Computed values

compound, space group, case, method, volume [Å³/atom], measured
CaRu2BGe2, P4/mmm, -, PBEsol, 15.5, -
Mg2CuAlSe4, I-42m, +3% biaxial strain in the (100) plane, r2SCAN+D4+SOC, 24.0, -
Zn2GaPN4, No. 82, -, HSEsol, 10.4, -
Cs2PdF3Cl, No. 38, -, PET-MAD-S 1.6+D3(BJ) (machine-learned potential), 25.3, -
ZnPS3, No. 148, -, MACE-MPA-0+D3(BJ) (machine-learned potential), 19.5, -
SrIn2O4, No. 11, -, PBEsol, 14.6, SrIn2O4 (Pnma): volume = 13.10 Å³/atom (diffraction)
Ca4Sn2TeSe5, No. 12, -, MACE-MPA-0 (machine-learned potential), 28.4, -
Cs2ZnO2, I4/mmm, -, OFR2, 25.9, -
PtNi2Si4, No. 166, at 3 GPa, GFN1-xTB (tight binding), 14.8, -
Al2Ga3N4P, No. 44, -, PET-OMat-S (machine-learned potential), 12.8, -
PtIn2, No. 225, -1.2% biaxial strain in the (111) plane, r2SCAN, 21.7, unstrained PtIn2 (Fm-3m): volume = 21.37 Å³/atom (diffraction)
KLi2LaAs2, No. 12, -, PET-MAD-S 1.6 (machine-learned potential), 24.6, -
ZrAuCl6, No. 2, -, rVV10, 25.3, -
BiGeTe2, No. 166, -, vdW-DF, 33.5, -
ScIn2AlO6, No. 12, -, MACE-MPA-0+D3(BJ) (machine-learned potential), 11.2, -
Hf3Fe2Ni, No. 123, -, WC, 15.0, -
In4PbS3, No. 139, -, PET-MAD-S 1.6 (machine-learned potential), 24.5, -
K2La2SSe3, No. 156, -, PBEsol, 30.6, -
γ-MoC, No. 187, +2% biaxial strain in the (0001) plane, HSE03, 10.5, -
CaBe2P2, P-3m1, -, PBEsol, 15.6, -
SrRu2GeAs, I4mm, +2% biaxial strain in the (001) plane, PBEsol, 19.1, -
BaPdAgZn, No. 160, -, HSE06, 25.4, -
Cs3KH4, Pm-3m, -, rev-vdW-DF2, 29.7, -
Sn2Zn2S2TeSe, No. 6, -, rVV10, 27.0, -